First-principles data

Formula	Space group	System	lab value	Theory	Remark	Result
HfTa$_2$Si$_6$	C222	-	-	GGA-PBEsol	-	lattice constant a 4.826 Å; b lattice parameter 8.308 Å; lattice constant c 6.647 Å; density ρ 8.834 g/cm^3; average nearest-neighbour interatomic distance 2.590 Å; minimum atomic pair distance r$_{min}$ 2.562 Å
TaW$_2$Si$_6$	C2/m	Hf incorporated on the Ta sublattice (HfTa), 1 in every 5 substituted	-	r²SCAN	-	lattice constant a 8.564 Å; b lattice parameter 3.225 Å; lattice constant c 9.743 Å; mean distance between the dopant and its 10 nearest neighbours 2.692 Å; volume change per atom 0.663 %
Ti$_2$CN	Pmm2	-	-	GGA-PBE	-	lattice constant a 2.689 Å; b lattice parameter 2.978 Å; lattice constant c 5.155 Å
NaBiF6	#225	-	-	r²SCAN	doubtful	lattice constant a 8.508 Å
wurtzite InP	-	-	InP (P63mc): a = 4.142, c = 6.801 Å (nanostructure, X-ray diffraction); InP (cubic, F-43m): density 4.79 g/cm³	GGA-PBE	-	lattice constant a 4.206 Å; lattice constant c 6.901 Å; density ρ 4.580 g/cm^3; average nearest-neighbour interatomic distance 2.578 Å; average distance between In and its 4 nearest neighbours 2.580 Å
zinc-blende BP	F-43m	S substituting for P, 1 in 27	-	GGA-PBEsol	-	lattice constant a 4.518 Å; mean distance between the dopant and its 4 nearest neighbours 1.975 Å; volume change per atom -0.146 %
La$_2$O$_2$S	C2/m	biaxially strained by +1.2% in the (10$\bar{1}$0) plane	-	GGA-PBEsol	-	lattice constant a 6.896 Å; b lattice parameter 4.064 Å; lattice constant c 6.954 Å
defect chalcopyrite HgGa$_2$Se$_4$	I$\bar{4}$	Bi incorporated on the Se sublattice (BiSe), x_Bi = 5%	-	r²SCAN	-	lattice constant a 5.843 Å; lattice constant c 10.92 Å; mean distance between the dopant and its 3 nearest neighbours 2.739 Å; volume change per atom 1.828 %
SnGeSeTe	Pm	-	-	r²SCAN+rVV10	-	lattice constant a 4.726 Å; b lattice parameter 4.105 Å; lattice constant c 11.49 Å; density ρ 5.929 g/cm^3; average nearest-neighbour interatomic distance 2.673 Å; angle between the a and c axes of the conventional cell 91.00 degrees
Mo2N	R-3m	-	Mo2N (phase not stated): density 9.46 g/cm³	GGA-PBE	-	lattice constant a 2.901 Å; lattice constant c 14.95 Å; density ρ 9.419 g/cm^3; average nearest-neighbour interatomic distance 2.150 Å; minimum atomic pair distance r$_{min}$ 2.150 Å
NbTiN$_2$	P4/mmm	-	-	GGA-PBEsol	-	lattice constant a 3.045 Å; lattice constant c 4.293 Å; density ρ 7.042 g/cm^3; average nearest-neighbour interatomic distance 2.146 Å; average distance between N and its 6 nearest neighbours 2.151 Å
Ir$_2$Pt$_2$GeSi$_3$	Pm	-	-	r²SCAN	-	lattice constant a 5.481 Å; b lattice parameter 3.583 Å; lattice constant c 6.110 Å; angle between the a and c axes of the conventional cell 90.64 degrees
ordered CdSe$_{0.25}$Te$_{0.75}$	Pm	-	-	r²SCAN	-	lattice constant a 7.465 Å; b lattice parameter 4.559 Å; lattice constant c 7.894 Å
Ba$_2$TiMnSb$_4$	I$\bar{4}$m2	-	-	GGA-PBE	doubtful	lattice constant a 4.449 Å; lattice constant c 24.89 Å; density ρ 5.828 g/cm^3; average nearest-neighbour interatomic distance 3.056 Å; minimum atomic pair distance r$_{min}$ 2.759 Å
RuCuGa4	Pmmm	Mo substituting for Ru, 1 in 4	-	LDA	-	lattice constant a 3.206 Å; b lattice parameter 4.324 Å; lattice constant c 6.572 Å; mean distance between the dopant and its 8 nearest neighbours 2.572 Å; volume change per atom 1.725 %
In$_2$GaTe$_2$Se	P3m1	-	-	r²SCAN	-	lattice constant a 4.253 Å; lattice constant c 10.40 Å; density ρ 6.457 g/cm^3; average nearest-neighbour interatomic distance 2.968 Å; minimum atomic pair distance r$_{min}$ 2.878 Å
AgCu$_3$Cl$_2$Br$_2$	Pm	-	-	GGA-PBEsol	-	lattice constant a 6.487 Å; b lattice parameter 3.889 Å; lattice constant c 6.883 Å; angle between the a and c axes of the conventional cell 90.72 degrees
NaNbO$_3$	R3c	Zn incorporated on the Na sublattice (ZnNa), x_Zn = 25%	-	GGA-PBEsol	-	lattice constant a 5.408 Å; lattice constant c 13.72 Å; mean distance between the dopant and its 6 nearest neighbours 2.395 Å; volume change per atom -2.815 %
TaVO$_5$	P2$_1$/m	-	-	GGA-PBE	-	lattice constant a 3.971 Å; b lattice parameter 3.733 Å; lattice constant c 12.45 Å; density ρ 5.612 g/cm^3; average nearest-neighbour interatomic distance 1.791 Å; angle between the a and c axes of the conventional cell 90.16 degrees
ordered W$_{0.8}$Mo$_{0.2}$S$_2$	Cm	-	-	PBE+D3(BJ)	-	lattice constant a 12.20 Å; b lattice parameter 3.157 Å; lattice constant c 14.11 Å; density ρ 7.348 g/cm^3; average nearest-neighbour interatomic distance 2.405 Å; angle between the a and c axes of the conventional cell 106.7 degrees
CdSnSb$_2$	R3m	Al incorporated on the Sn sublattice (AlSn), 1 in every 7 substituted	-	GGA-PBEsol	-	lattice constant a 4.578 Å; lattice constant c 22.36 Å; mean distance between the dopant and its 4 nearest neighbours 2.724 Å; volume change per atom -1.495 %
W$_2$Mo$_2$S$_7$Se	Cm	Sb incorporated on the W sublattice (SbW) (site 2 of 2), 1 in every 4 substituted	-	PBE+D3(BJ)	-	lattice constant a 24.76 Å; b lattice parameter 3.254 Å; lattice constant c 5.633 Å; mean distance between the dopant and its 6 nearest neighbours 2.540 Å; volume change per atom 4.161 %
NiCO3	R-3c	Cr substituting for Ni, 1 in 8	-	r²SCAN	-	lattice constant a 4.612 Å; lattice constant c 14.70 Å; mean distance between the dopant and its 6 nearest neighbours 2.077 Å; volume change per atom 1.224 %
Fe$_4$Pt$_5$Ni$_7$	Cmm2	-	-	GGA-PBEsol	-	lattice constant a 7.241 Å; b lattice parameter 7.414 Å; lattice constant c 7.330 Å
Hf$_3$InN$_4$	Pm$\bar{3}$m	-	-	GGA-PBEsol	-	lattice constant a 4.549 Å; density ρ 12.46 g/cm^3; average nearest-neighbour interatomic distance 2.274 Å; average distance between In and its 6 nearest neighbours 2.274 Å
Li$_2$HfF$_6$	P$\bar{3}$1m	-	a = 4.969, c = 4.637 Å (Li2ZrF6 type)	GGA-PBE	-	lattice constant a 5.030 Å; lattice constant c 4.668 Å
Hf3ZrS5Se3	Pm	-	-	PBE+D3(BJ)	-	lattice constant a 6.323 Å; b lattice parameter 3.656 Å; lattice constant c 11.76 Å
bcc Fe	-	-	a = 2.866 Å (α, cI2, 298 K), density 7.86 g/cm³ (pure)	GGA-PBE	-	lattice constant a 2.839 Å; density ρ 8.103 g/cm^3; average nearest-neighbour interatomic distance 2.459 Å; minimum atomic pair distance r$_{min}$ 2.459 Å
C15 Laves phase TaV$_2$	-	-	a = 7.16 Å (diffraction)	r²SCAN	-	lattice constant a 7.108 Å
spinel CdIn2O4	Fd-3m	-	a = 9.167 Å (spinel)	r²SCAN	-	lattice constant a 9.225 Å
heazlewoodite (Ni$_3$S$_2$)	-	-	a = 5.73, c = 7.13 Å (heazlewoodite), density 5.87 g/cm³ (heazlewoodite, calculated from X-ray cell)	GGA-PBEsol	-	lattice constant a 5.637 Å; lattice constant c 7.002 Å; density ρ 6.209 g/cm^3; average nearest-neighbour interatomic distance 2.217 Å; minimum atomic pair distance r$_{min}$ 2.217 Å
SnSiGe2	Pm	Sb substituting for Ge (site 4 of 6), 8.33% Sb	-	r²SCAN	-	lattice constant a 7.215 Å; b lattice parameter 4.160 Å; lattice constant c 10.19 Å; mean distance between the dopant and its 4 nearest neighbours 2.775 Å; volume change per atom 2.263 %